DFT results

HSE06 predicts that the (110) face of F8Fe2Mn in I-42m (thickness t = 10.0 Å) (remark: not the ground state) has an average nearest-neighbor distance ⟨dNN⟩ of 1.898 Å, a distance between the top and bottom atomic planes of the slab of 10.08 Å and a minimum interatomic distance of 1.762 Å. N12 gives Ge substituting for Al in In5Al in Fmmm (1 in 4) an electronic DOS in a window of about ±0.4 eV centered on the Fermi energy of 0.448 states/eV per atom. SOGGA predicts that Co3La8Pd in R-3m has an electronic DOS in a window of about ±0.4 eV centered on the Fermi energy of 1.005 states/eV per atom and a mixing enthalpy with respect to R-3m La2Pd and R-3m La2Co of -6.231 meV/atom. HSE06 predicts that the (110) face of Ca2Cr3O8 in C2/m (thickness t = 15.3 Å) (remark: doubtful: the cells may be in different spin or electronic states, so their differences needn't come from the stated change) has a theoretical energy gap of 1.15 eV. HSE06 gives a neutral missing Sb atom (VSb) (site 1 of 3) in AgBa2Pd3Sb4 in P-4m2 (calculated in a cell of 30 atoms) an electronic DOS in a window of about ±0.4 eV centered on the Fermi energy of 0.380 states/eV per atom. Experiment gives Ba2YTaO6 (Fm-3m) a band gap of 4.6 eV (powder, diffuse reflectance). MS1 gives tetragonal barium yttrium tantalate a theoretical min. direct gap of 3.984 eV. r2SCAN+SOC gives Pt2Pd in I4/mmm an electronic DOS in a window of about ±0.4 eV centered on the Fermi energy of 1.413 states/eV per atom. MACE-MPA-0 (machine-learned potential) gives Au3InPd in Cmcm (remark: without LO-TO splitting) a highest optical phonon frequency at Γ of 138 cm-1. PBEsol gives Bi on the Pt site (BiPt) in CaF2-type platinum dialuminide (1/16 substitution) a ΔE_sub of 3.03 eV. PBEsol gives B on the C site (BC) (next to 2 Ta and 4 Ti) in C4TaTi3 in Pm-3m (1/16 substitution) (remark: doubtful) a ΔE_sub of 0.68 eV. PBEsol gives the (010) face of AcLaS4 in Cm (thickness t = 10.3 Å) an EA of 2.91 eV. v2-sregTM predicts that Zr on the Ca site (ZrCa) in AgCa2Cu3Sn4 in C222 (1/6 substitution) has an electronic DOS in a window of about ±0.4 eV centered on the Fermi energy of 0.369 states/eV per atom. r2SCAN gives the (110) surface of TiIrO4 in I41md (9.3 Å film) a valence band maximum below the vacuum level of 6.74 eV. PBEsol predicts that ClMnS2Sb in Pnma (remark: not the ground state) has a magnetic moment of 1.00 μB/atom. HSE06 predicts that AsCZr3 in Cmcm has a theoretical energy gap of 0.00 eV. HSE06 gives rhombohedral KNbO3 in R3m a theoretical energy gap of 3.90 eV. r2SCAN predicts that As on the N site (AsN) (site 1 of 7) in Al8N7P in Cm (1/14 substitution) has a theoretical largest Eg near the Fermi energy of 0.794 eV and a theoretical E_gap (HOMO-LUMO) of 0.794 eV. HSE06 gives a neutral S vacancy (site 4 of 4) in Sn4S6SeTe in Cm (24-atom cell) an average outward displacement of the defect's nearest neighbors of 0.078 Å and a largest displacement of a host atom of 0.648 Å. r2SCAN predicts that P on the N site (PN) in FK2N2 in P-1 (1/14 substitution) has a unit-cell parameter a of 3.793 Å, a lattice constant b of 4.007 Å, a c lattice constant of 7.361 Å, an avg. dopant–NN distance of 1.577 Å and a relative change in mean atomic volume of 3.669 %. PBEsol predicts that the (001) face of michenerite (BiPdTe) (thickness t = 13.3 Å) has an electronic DOS in a window of about ±0.2 eV centered on the Fermi energy of 0.483 states/eV per atom. optPBE-vdW gives the (110) face of Fe5NiPt4 in Pmmm (thickness t = 8.6 Å) a magnetic moment of 1.66 μB/atom. r2SCAN gives the (101) face of Ga4LaTi2 in I4/mmm (thickness t = 12.7 Å) an average nearest-neighbor distance ⟨dNN⟩ of 2.687 Å, a distance between the top and bottom atomic planes of the slab of 10.91 Å and a minimum interatomic distance of 2.545 Å. PBEsol predicts that W on the Ta site (WTa) in C2In2TaTi3 in P3m1 (1/4 substitution) has a ΔE_sub of 0.84 eV. MACE-MPA-0 (machine-learned potential) predicts that Ge on the Si site (GeSi) in LaMgRhSi2 in I-4m2 (1/10 substitution) has a ΔE_sub of 0.05 eV.